DFT results

compound  space group  case  theory  remark  result  experimental value
α-magnesium bismuthide  P3̄m1, #164  -  rev-vdW-DF2  -  heat of formation -0.25 eV per atom  formation enthalpy -155 kJ/mol, or -0.321 eV/atom (La2O3 type (D5_2), 298 K)
sodium trititanate (Na₂Ti₃O₇)  P2₁/m, #11  -  LAK  -  heat of formation -3.05 eV per atom  formation enthalpy -3479.8 kJ/mol, or -3.0055 eV/atom (monoclinic, 298.15 K)
indium(III) telluride (In₂Te₃)  Imm2, #44  on the r2SCAN+rVV10 structure  G0W0 and the Wannier-Mott model, for the lowest exciton, which may be dark or indirect  with the binding by the Wannier–Mott model  calculated optical (excitonic) gap 1.12 eV  In2Te3 (α, F-43m): band gap 1.1 eV (298 K)
zircon-type terbium phosphate  -  -  r2SCAN+D3  -  highest Γ phonon frequency (with NAC) 1189 cm⁻¹  -
Nowotny–Juza lithium zinc phosphide  -  on the r2SCAN structure  evGW0  -  calculated minimum direct band gap 2.75 eV  -
AlB2-type MgB2  P6/mmm  -  DFT-PBE  -  c33 264 GPa; c44 70.2 GPa; c66 182 GPa  -
α-bismuth selenide  -  -  vdW-DF3-opt2, Reuss's bound, as under hydrostatic pressure  -  incompressibility 36 GPa  bulk modulus 32.9 GPa (powder, equation-of-state fit)
alpha-copper indium diselenide  -  -  DFT-PBEsol  -  heat of formation -0.41 eV per atom  formation enthalpy -200 kJ/mol
Zn₃P₂S₈  P4̄n2, #118  -  r2SCANh  -  unit-cell edge length a 7.834 Å; unit-cell edge length c 9.091 Å  a = 7.823, c = 9.053 Å (diffraction)
vysotskite (palladium sulfide)  P4₂/m, #84  -  rVV10  -  volume 18.1 Å³ per atom  volume 17.07 Å³/atom (diffraction)
AlNaGe  P4/nmm, #129  -  r2SCAN+rVV10  -  unit-cell edge length a 4.134 Å; unit-cell edge length c 7.320 Å  a = 4.163, c = 7.415 Å (anti-PbFCl type, single crystal, single-crystal XRD)
Ba₅B₃O₉F  Pnma, #62  -  SCAN  -  unit-cell edge length a 7.609 Å; unit cell dimension b 14.791 Å; unit-cell edge length c 10.283 Å  a = 7.608, b = 14.83, c = 10.287 Å (orthorhombic, Sr5(BO3)3F type, Pnma setting, X-ray diffraction, on the paper's own axes)
cubic cesium hexabromostannate  -  on the r2SCAN+rVV10 structure  hybrid DFT (HSE06)  -  calculated Eg 2.36 eV  -
melonite (nickel ditelluride)  -  -  DFT (LDA)  -  unit-cell edge length a 3.799 Å; unit-cell edge length c 5.106 Å  a = 3.869, c = 5.308 Å (melonite, cadmium iodide type)
LaB6  Pm-3m  -  HSEsol  -  volume 10.0 Å³ per atom  volume 10.26 Å³/atom (diffraction)
Mg₇Si₄O₁₆H₂  C2, #5  -  HSEsol  -  heat of formation -2.79 eV per atom  -
fluorite cadmium fluoride  Fm3̄m, #225  -  hybrid DFT (HSE06)  -  volume 13.2 Å³ per atom  volume 13.03 Å³/atom (diffraction)
zinc-blende indium arsenide  -  -  vdW-DF2  -  longitudinal sound speed cl 3.65 km s⁻¹; vT 2.07 km s⁻¹; ΘD 213 K  longitudinal speed of sound 4.35 km/s, transverse speed of sound 2.35 km/s, Debye temperature 249 K (sphalerite)
rock-salt RbBr  Fm-3m  on the r2SCAN+rVV10 structure  r2SCAN+rVV10 with independent particles and HSE06's gap  -  electronic dielectric constant 2.56  electronic permittivity 2.33 (NaCl structure, square of refractive index)
Sn₂SrSe₄  Fdd2, #43  -  rVV10  -  volume 30.9 Å³ per atom  volume 28.99 Å³/atom (293 K, diffraction)
rock-salt cerium nitride  -  -  OFR2  -  unit-cell edge length a 5.027 Å  a = 5.021 Å (B1)
SrIn2O4  Pnma  on the r2SCAN structure  r2SCAN with spin-orbit coupling  -  calculated Eg 2.59 eV  band gap 3.67 eV (orthorhombic, powder, diffuse reflectance)
InTi₂C MAX phase  -  -  RPBE  -  incompressibility 119 GPa  bulk modulus 148 GPa (MAX phase)
yttrium gallium garnet (Y₃Ga₅O₁₂)  Ia3̄d, #230  -  rev-vdW-DF2  -  c33 266 GPa; c44 87.1 GPa; c66 87.1 GPa  C44 95.52 GPa (garnet, single crystal)